{"compound": "GaLi4Se8Tl3", "space_group": "R3m", "method": "PET-OMAD-S (machine-learned potential)", "Hill-averaged shear modulus GH [GPa]": 10.79, "Hill-averaged Young's modulus [GPa]": 28.89, "C11 [GPa]": 54.08, "C12 [GPa]": 28.74, "C13 [GPa]": 16.42, "C33 [GPa]": 43.21}
{"compound": "AuLi3", "space_group": "Fm-3m", "method": "PET-OMAD-S (machine-learned potential)", "Hill-averaged shear modulus GH [GPa]": 12.13, "Hill-averaged Young's modulus [GPa]": 32.80, "C11 [GPa]": 40.55, "C12 [GPa]": 35.14, "C44 [GPa]": 28.75, "Poisson's ratio from the Hill-averaged bulk and shear moduli": 0.352}
{"compound": "2H-GeSi", "method": "PBEsol", "Hill-averaged shear modulus GH [GPa]": 56.93, "Hill-averaged Young's modulus [GPa]": 138.5, "energy per atom referenced to the P-6m2 structure [meV per atom]": 5.72, "Poisson's ratio from the Hill-averaged bulk and shear moduli": 0.217, "estimated Vickers hardness (empirical correlation) [GPa]": 8.596}
{"compound": "NbO8TaY2", "space_group": "P2", "method": "SevenNet-0 (machine-learned potential)", "Hill-averaged shear modulus GH [GPa]": 59.07, "Hill-averaged Young's modulus [GPa]": 153.5}
{"compound": "CoCu2Ti", "space_group": "P4mm", "method": "PET-OMat-S (machine-learned potential)", "Hill-averaged shear modulus GH [GPa]": 30.55, "Hill-averaged Young's modulus [GPa]": 85.75, "C11 [GPa]": 172.1, "C12 [GPa]": 170.9, "C13 [GPa]": 113.3, "C33 [GPa]": 196.0}
{"compound": "3R-WSe2", "space_group": "R3m", "method": "rVV10", "Hill-averaged shear modulus GH [GPa]": 32.49, "Hill-averaged Young's modulus [GPa]": 80.49, "C11 [GPa]": 176.2, "C12 [GPa]": 38.47, "C13 [GPa]": 16.68, "lab value": "WSe2 (P63/mmc): Young's modulus = 258.6 GPa (monolayer)"}
{"compound": "PbSi6Sn", "space_group": "P-42m", "method": "LDA", "remark": "doubtful", "Hill-averaged shear modulus GH [GPa]": 42.59, "Hill-averaged Young's modulus [GPa]": 107.6, "C11 [GPa]": 116.5, "C12 [GPa]": 57.65, "C13 [GPa]": 52.83, "C33 [GPa]": 120.7}
{"compound": "BaAl2ZrO6", "space_group": "P4/mmm", "method": "SevenNet-l3i5 (machine-learned potential)", "Hill-averaged shear modulus GH [GPa]": 105.8, "Hill-averaged Young's modulus [GPa]": 267.0, "C11 [GPa]": 277.8, "C12 [GPa]": 160.6, "C13 [GPa]": 113.6, "C33 [GPa]": 348.0}
{"compound": "Mo3Mn3IrPd", "space_group": "Pm", "method": "PET-OMat-S (machine-learned potential)", "Hill-averaged shear modulus GH [GPa]": 88.48, "Hill-averaged Young's modulus [GPa]": 230.2, "Poisson's ratio from the Hill-averaged bulk and shear moduli": 0.301, "speed of sound (longitudinal, polycrystalline) [km/s]": 5.205, "isotropic aggregate VS [km/s]": 2.778, "Debye temperature from elastic constants [K]": 387.1}
{"compound": "TiSi3Ge4", "space_group": "P-43m", "method": "PET-OMat-S (machine-learned potential)", "Hill-averaged shear modulus GH [GPa]": 24.30, "Hill-averaged Young's modulus [GPa]": 64.62, "C11 [GPa]": 87.91, "C12 [GPa]": 50.91, "C44 [GPa]": 29.17, "Poisson's ratio from the Hill-averaged bulk and shear moduli": 0.330}
{"compound": "NbTaB2", "space_group": "P4/mmm", "method": "PET-MAD-S 1.6 (machine-learned potential)", "Hill-averaged shear modulus GH [GPa]": 145.7, "Hill-averaged Young's modulus [GPa]": 363.7, "C11 [GPa]": 428.1, "C12 [GPa]": 198.1, "C13 [GPa]": 99.24, "C33 [GPa]": 517.7}
{"compound": "Cd3HgS2Se2", "space_group": "P3m1", "method": "PBEsol", "Hill-averaged shear modulus GH [GPa]": 15.91, "Hill-averaged Young's modulus [GPa]": 43.61, "C11 [GPa]": 79.19, "C12 [GPa]": 48.21, "C13 [GPa]": 40.47}
{"compound": "FeO4Te", "space_group": "Cmmm", "method": "PBEsol", "remark": "not the ground state", "Hill-averaged shear modulus GH [GPa]": 73.85, "Hill-averaged Young's modulus [GPa]": 193.4, "highest phonon frequency at q = 0 for the cell used in the calculation [1/cm]": 566.0, "max. atomic spin moment ms [μ_B]": 3.537}
{"compound": "HfO4W", "space_group": "P4/mmm", "method": "PET-MAD-S 1.6 (machine-learned potential)", "Hill-averaged shear modulus GH [GPa]": 145.5, "Hill-averaged Young's modulus [GPa]": 370.9, "Poisson's ratio from the Hill-averaged bulk and shear moduli": 0.275, "speed of sound (longitudinal, polycrystalline) [km/s]": 6.396, "isotropic aggregate VS [km/s]": 3.564, "Debye temperature from elastic constants [K]": 543.0}
{"compound": "cubic barium tin oxide", "system": "started as P4mm", "method": "PBEsol", "Hill-averaged shear modulus GH [GPa]": 96.65, "Hill-averaged Young's modulus [GPa]": 238.5, "C11 [GPa]": 283.2, "C12 [GPa]": 82.63, "C44 [GPa]": 94.31, "lab value": "shear modulus = 99.9 GPa (polycrystal, 95% dense, ultrasonic pulse-echo), Young's modulus = 244 GPa (cubic, ceramic, 298 K, about 95% dense)"}
{"compound": "hexagonal tungsten carbide", "system": "on the lattice of WN", "method": "PET-OMat-S (machine-learned potential)", "Hill-averaged shear modulus GH [GPa]": 275.2, "Hill-averaged Young's modulus [GPa]": 673.1, "C11 [GPa]": 783.3, "C12 [GPa]": 239.1, "C13 [GPa]": 197.5, "C33 [GPa]": 808.8, "lab value": "unstrained WC (P-6m2): shear modulus = 262 GPa (298 K), C11 = 720 GPa (single crystal, ultrasonic pulse-echo), C12 = 254 GPa (single crystal, ultrasonic pulse-echo), C13 = 267 GPa (single crystal), C33 = 972 GPa (single crystal); unstrained WC (hexagonal, P-6m2): Young's modulus = 700 GPa"}
{"compound": "γ′-Ni3Ti", "method": "PET-OMat-S (machine-learned potential)", "Hill-averaged shear modulus GH [GPa]": 92.43, "Hill-averaged Young's modulus [GPa]": 239.2, "C11 [GPa]": 277.6, "C12 [GPa]": 151.8, "C44 [GPa]": 119.7, "Poisson's ratio from the Hill-averaged bulk and shear moduli": 0.294}
{"compound": "Al4Cu3Ni", "space_group": "Pmmm", "method": "PET-OMat-S (machine-learned potential)", "Hill-averaged shear modulus GH [GPa]": 29.48, "Hill-averaged Young's modulus [GPa]": 82.20, "Poisson's ratio from the Hill-averaged bulk and shear moduli": 0.394, "speed of sound (longitudinal, polycrystalline) [km/s]": 5.410, "isotropic aggregate VS [km/s]": 2.260, "Debye temperature from elastic constants [K]": 325.0}
{"compound": "Al3CoCuNi", "space_group": "P3m1", "method": "EAM (force field)", "Hill-averaged shear modulus GH [GPa]": 21.92, "Hill-averaged Young's modulus [GPa]": 60.59, "C11 [GPa]": 150.2, "C12 [GPa]": 64.47, "C13 [GPa]": 42.86, "C33 [GPa]": 169.1}
{"compound": "HfN4TaTi2", "space_group": "P2/m", "method": "PET-OMat-S (machine-learned potential)", "Hill-averaged shear modulus GH [GPa]": 135.4, "Hill-averaged Young's modulus [GPa]": 347.8, "Poisson's ratio from the Hill-averaged bulk and shear moduli": 0.285, "speed of sound (longitudinal, polycrystalline) [km/s]": 6.657, "isotropic aggregate VS [km/s]": 3.652, "Debye temperature from elastic constants [K]": 554.4}
{"compound": "GeO3Sn", "space_group": "Pm-3m", "method": "PET-OMAD-S (machine-learned potential)", "Hill-averaged shear modulus GH [GPa]": 68.61, "Hill-averaged Young's modulus [GPa]": 181.1, "C11 [GPa]": 306.9, "C12 [GPa]": 97.88, "C44 [GPa]": 51.44}
{"compound": "cubic STO", "space_group": "Pm-3m", "method": "SevenNet-0 (machine-learned potential)", "Hill-averaged shear modulus GH [GPa]": 98.94, "Hill-averaged Young's modulus [GPa]": 247.8, "C11 [GPa]": 302.2, "C12 [GPa]": 99.18, "C44 [GPa]": 97.28, "Poisson's ratio from the Hill-averaged bulk and shear moduli": 0.252, "lab value": "shear modulus = 116.78 GPa (perovskite, 298 K, Hill average of single-crystal elastic constants, ultrasonic pulse), Young's modulus = 285 GPa, C11 = 311.6 GPa (cubic perovskite, single crystal, 295 K, resonant ultrasound spectroscopy), C12 = 102 GPa (single crystal), C44 = 123 GPa (cubic, single crystal), Poisson's ratio = 0.237"}
{"compound": "cubic zinc telluride", "method": "PET-MAD-S 1.6 (machine-learned potential)", "Hill-averaged shear modulus GH [GPa]": 24.03, "Hill-averaged Young's modulus [GPa]": 61.63, "C11 [GPa]": 67.92, "C12 [GPa]": 36.83, "C44 [GPa]": 32.18, "lab value": "shear modulus = 23 GPa (polycrystal, 298 K), Young's modulus = 61.1 GPa, C11 = 71.3 GPa (cubic), C12 = 40.7 GPa (300 K), C44 = 31.3 GPa (298 K)"}
{"compound": "SnSeS", "space_group": "P-3m1", "method": "PBE+D3(BJ)", "Hill-averaged shear modulus GH [GPa]": 21.28, "Hill-averaged Young's modulus [GPa]": 53.00, "C11 [GPa]": 113.5, "C12 [GPa]": 31.24, "C13 [GPa]": 15.44}
{"compound": "rock-salt ZrN", "space_group": "Fm-3m", "method": "MACE-MPA-0 (machine-learned potential)", "Hill-averaged shear modulus GH [GPa]": 127.1, "Hill-averaged Young's modulus [GPa]": 326.0, "C11 [GPa]": 482.9, "C12 [GPa]": 133.6, "C44 [GPa]": 102.5, "Poisson's ratio from the Hill-averaged bulk and shear moduli": 0.283, "lab value": "shear modulus = 160 GPa, Young's modulus = 510 GPa (fcc), C11 = 471 GPa (rock salt), C12 = 88 GPa (295 K, neutron scattering), C44 = 138 GPa (rock salt), Poisson's ratio = 0.25"}
{"compound": "As5GaIn4", "space_group": "I-4m2", "method": "PET-OMAD-S (machine-learned potential)", "Hill-averaged shear modulus GH [GPa]": 25.53, "Hill-averaged Young's modulus [GPa]": 66.09, "C11 [GPa]": 93.09, "C12 [GPa]": 23.69, "C13 [GPa]": 43.37, "C33 [GPa]": 75.60}
{"compound": "AlTaO4 (aluminium tantalate)", "space_group": "Pnc2", "method": "PBEsol", "Hill-averaged shear modulus GH [GPa]": 92.07, "Hill-averaged Young's modulus [GPa]": 241.3, "Poisson's ratio from the Hill-averaged bulk and shear moduli": 0.310, "speed of sound (longitudinal, polycrystalline) [km/s]": 6.705, "isotropic aggregate VS [km/s]": 3.515}
{"compound": "HgSeTeZn", "space_group": "P3m1", "method": "Stillinger-Weber (force field)", "Hill-averaged shear modulus GH [GPa]": 19.10, "Hill-averaged Young's modulus [GPa]": 51.40, "C11 [GPa]": 76.04, "C12 [GPa]": 42.76, "C13 [GPa]": 42.51, "C33 [GPa]": 94.40}
{"compound": "Al2As3Ga2Sb", "space_group": "Pm", "method": "GFN1-xTB (tight binding)", "Hill-averaged shear modulus GH [GPa]": 25.42, "Hill-averaged Young's modulus [GPa]": 66.94, "Poisson's ratio from the Hill-averaged bulk and shear moduli": 0.317, "estimated Vickers hardness (empirical correlation) [GPa]": 3.838, "speed of sound (longitudinal, polycrystalline) [km/s]": 4.493, "isotropic aggregate VS [km/s]": 2.326}
{"compound": "Hf2O6PbSn", "space_group": "P4/mmm", "method": "MACE-MPA-0 (machine-learned potential)", "Hill-averaged shear modulus GH [GPa]": 77.33, "Hill-averaged Young's modulus [GPa]": 201.6, "C11 [GPa]": 319.3, "C12 [GPa]": 95.77, "C13 [GPa]": 97.03, "C33 [GPa]": 319.9}
{"compound": "Al5As2P3", "space_group": "I-4m2", "method": "GFN1-xTB (tight binding)", "Hill-averaged shear modulus GH [GPa]": 34.37, "Hill-averaged Young's modulus [GPa]": 88.42, "C11 [GPa]": 122.8, "C12 [GPa]": 30.64, "C13 [GPa]": 53.84, "C33 [GPa]": 97.83}
{"compound": "Au2In3Al", "space_group": "Cmmm", "method": "PET-OMat-S (machine-learned potential)", "Hill-averaged shear modulus GH [GPa]": 19.16, "Hill-averaged Young's modulus [GPa]": 52.43, "Poisson's ratio from the Hill-averaged bulk and shear moduli": 0.368, "speed of sound (longitudinal, polycrystalline) [km/s]": 3.161, "isotropic aggregate VS [km/s]": 1.444, "Debye temperature from elastic constants [K]": 170.3}